DFT results

[GFN1-xTB (tight binding)] GeSi5C2 [Pmm2, #25]: minimum optical phonon frequency ω_min at the Γ point (imaginary modes negative) = 101.3 cm^-1
[TM] A15 V3Pt [Pm-3n, #223], uniaxially strained by +1.5% along [110], zero transverse strain: near-Fermi-level density of states (DOS, window half-width ≈ 0.2 eV) = 1.449 states/eV per atom
[vdW-DF-cx] LiRhS2 [P-3m1, #164]: V/N = 16 Å³ per atom
[DFT-r2SCAN] Mg3ZnO4 [P-6m2, #187], biaxial ε∥ = +1.5%, (0001) plane: strain component in the direction normal to (0001) = -1.054 %
[optB88-vdW] ZrPt3B [Pm-3m, #221]: E_form = -0.4 eV atom⁻¹
[evGW@r²SCAN] SnGeO4 [I-4m2, #119], biaxial ε∥ = -0.8%, (001) plane: theoretical band gap Eg = 4.2 eV
[DFT-r2SCAN] In3Al3P2As4 [P3m1, #156]: theoretical Eg^dir = 1.062 eV
[optB86b-vdW] NbZn2Ga [P4/mmm, #123]: near-Fermi-level density of states (DOS, window half-width ≈ 0.2 eV) = 0.219 states/eV per atom, ⟨vF⟩ = 7.163 10⁵ m/s
[DFT-PBEsol] Ti6AgTe2 [P-62m, #189]: Hill shear modulus = 48.02 GPa, Hill-averaged Young's modulus = 127.9 GPa, elastic stiffness coefficient c11 = 199.5 GPa, elastic stiffness coefficient c12 = 110.6 GPa, elastic stiffness coefficient c13 = 89.22 GPa, elastic stiffness coefficient c33 = 168.8 GPa
[DFT-PBEsol] CsLuSSe [R3m, #160]: E_form = -1.7 eV atom⁻¹
[DFT-HSE06] ScAsSe3 [P21/m, #11]: theoretical Eg^dir = 1.175 eV
[vdW-DF-cx] 2H-tungsten ditelluride [P63/mmc, #194], -1.6% strain applied along the [0001] axis: V/N = 25 Å³ per atom
[DFT-HSE06] wurtzite AlSb [P63mc], +1.5% biaxial strain in the (0001) plane, other dimensions held: theoretical band gap Eg = 1.4 eV; vs measured: unstrained AlSb (phase not stated): band gap = 1.6 eV (indirect, approximate absorption edge, optical absorption)
[r²SCAN+SOC] Ca2C3 [C2/m, #12] (remark: doubtful): average electron effective mass = 0.55 m0
[DFT-r2SCAN] strontium tungstate (SrWO4) [Cmc21, #36] (remark: doubtful: it includes the strain energy of another functional's geometry): E_form = -2.8 eV atom⁻¹; vs measured: SrWO4 (I41/a): formation enthalpy = -1639 kJ/mol (298 K, Barin's thermochemical tables)
[HSE12] CsKMgSe2 [I-4m2, #119]: E_onset (α = 10 μm⁻¹) = 3.760 eV, reflectivity at 589 nm = 12.55 %, 589 nm refractive index = 2.098, extinction coefficient k at 589 nm = 0.000, 193 nm refractive index = 1.858, extinction coefficient k at 193 nm = 1.358
[PET-OMat-S (machine-learned potential)] TaAg2In [P2/m] (remark: without LO-TO splitting): ω_max(Γ) = 168 cm^-1
[DFT-PBEsol] Li2MgCdSb2 [P-4m2]: V/N = 24 Å³ per atom
[DFT-r2SCAN] Hf2Nb2CN3 [P4/mmm]: V/N = 11 Å³ per atom
[optB88-vdW] HfTi3Ge2 [I4mm]: near-Fermi-level density of states (DOS, window half-width ≈ 0.2 eV) = 0.975 states/eV per atom
[PET-OMat-S (machine-learned potential)] W2V2CN3 [Cmmm]: E_form = -0.4 eV atom⁻¹
[PET-MAD-S 1.6+D3(BJ) (machine-learned potential)] Bi2STeF2 [P3m1, #156] (remark: without LO-TO splitting): ω_max(Γ) = 272 cm^-1
[PET-OMat-S (machine-learned potential)] In4AsPSb2 [Cm, #8]: minimum optical phonon frequency ω_min at the Γ point (imaginary modes negative) = 33.55 cm^-1
[optPBE-vdW] K2Li4BiAs [Pmm2, #25]: V/N = 26 Å³ per atom
[MN15-L] Zr3S4Se2 [Cm, #8]: theoretical band gap Eg = 1.1 eV
[PBEsol+D3] BaSnF6 [R-3m], +2% uniaxial strain along [11-20]: theoretical Eg^dir = 4.536 eV
[SCAN+rVV10] HfScCo [Ima2, #46] (remark: doubtful): alloy formation enthalpy from the I4/mcm parent compounds Sc2Co and Hf2Co = 27.02 meV/atom
[PBEsol+DMFT] HfTi2Li3 [P4/mmm, #123]: maximum long-time d-shell magnetic moment in the paramagnetic phase = 0.871 Bohr magnetons, largest instantaneous d-shell magnetic moment = 1.922 Bohr magnetons, quasiparticle mass enhancement 1/Z = 1.694
[DFT (LDA)] AuCu2PS4 [I-42m, #121]: hole effective mass (harmonic mean over directions) = 0.772 m0
[MACE-MPA-0 (machine-learned potential)] iron trialuminide (FeAl3) [P42/mnm, #136] (remark: without LO-TO splitting): ω_max(Γ) = 371 cm^-1
[MACE-MPA-0 (machine-learned potential)] CaPd2Zn2 [Fmmm, #69]: V/N = 19 Å³ per atom
[HSE06+BSE] SrCa2O3 [P-3m1, #164], 12 GPa: n_BSE(589 nm) = 2.035